Calculated properties

Q: What does PBEsol give for zinc-blende cadmium(II) sulfide ((111) in-plane biaxial strain of +1%)?
A: The volume is 25.1 Å³/atom.
Experiment gives unstrained CdS (F-43m) a volume of 24.81 Å³/atom (diffraction).